First-principles data

compound & space group & system & functional & computed VBM–CBM gap [eV] & observed \\
\hline
TiTaCo2Al4 & Pmm2 & (010) biaxial strain, ε = +0.75% & vdW-DF-C09 & 0.00 & - \\
Mg3Pd4Sn2 & P-3m1 & - & r²SCAN-L & 0.00 & - \\
YTaN2O & P4mm & pressurized to 10 GPa & TPSSh & 1.45 & YTaN2O (alloy, Pnma) at ambient pressure: band gap = 2.1 eV (diffuse reflectance) \\
Si2CGe & Cm & (001) biaxial strain, ε = +1.5% & DFT-PBEsol & 0.00 & - \\